First-principles data

thallium arsenic selenide (Tl3AsSe3) [R3m] by HSE06 → atomic volume 30.9 Å³/atom [lab value: volume 28.50 Å³/atom (diffraction)]
ThCr2Si2-type BaPd2As2 by BEEF-vdW → longitudinal elastic wave velocity 3.80 km s⁻¹, transverse sound speed c_T 2.05 km s⁻¹, Debye temperature 241 K [lab value: BaPd2As2 (ThCr2Si2-type tetragonal, I4/mmm): Debye temperature 144 K (single crystal, calorimetric, specific heat)]
half-Heusler LiCdP [F-43m], on the r2SCAN structure by LAK → theoretical smallest valence-to-conduction band separation at the same k-point 1.67 eV [lab value: band gap 1.3 eV (half-Heusler)]
AlB2-type zirconium diboride by BEEF-vdW → atomic volume 10.3 Å³/atom [lab value: volume 10.18 Å³/atom (diffraction)]
zircon-type ytterbium phosphate by r²SCAN0 → lattice parameter a 6.801 angstrom, c-axis lattice parameter 5.945 angstrom [lab value: a = 6.809, c = 5.964 Å (diffraction)]
Ni2TiSn [Fm-3m] by vdW-DF-cx → lattice parameter a 6.050 angstrom [lab value: a = 6.09 Å (L2_1)]
Ba3Sr2Ti5O15 [C2/m], on the r2SCAN structure by HSE06 → theoretical band gap 3.26 eV [lab value: Ba0.6Sr0.4TiO3 (alloy, Pm-3m): optical gap 3.1 eV (ceramic, UV-vis absorption)]
NaCl-type strontium telluride by vdW-DF-cx → atomic volume 36.4 Å³/atom
Fe7C3 [Pnma] by vdW-DF-cx → lattice parameter a 4.465 angstrom, unit-cell parameter b 6.783 angstrom, c-axis lattice parameter 11.611 angstrom [lab value: a = 4.537, b = 6.892, c = 11.913 Å (diffraction, on the paper's own axes)]
alunite (KAl3(SO4)2(OH)6) by LDA → atomic volume 8.8 Å³/atom [lab value: volume 9.32 Å³/atom (diffraction)]
gray arsenic [R-3m] by revPBE+D3 → atomic volume 20.1 Å³/atom [lab value: volume 21.30 Å³/atom (4 K, diffraction)]
chalcopyrite copper gallium sulfide, on the r2SCAN structure by mBJ → theoretical band gap 1.71 eV [lab value: band gap 2.43 eV (chalcopyrite, 300 K)]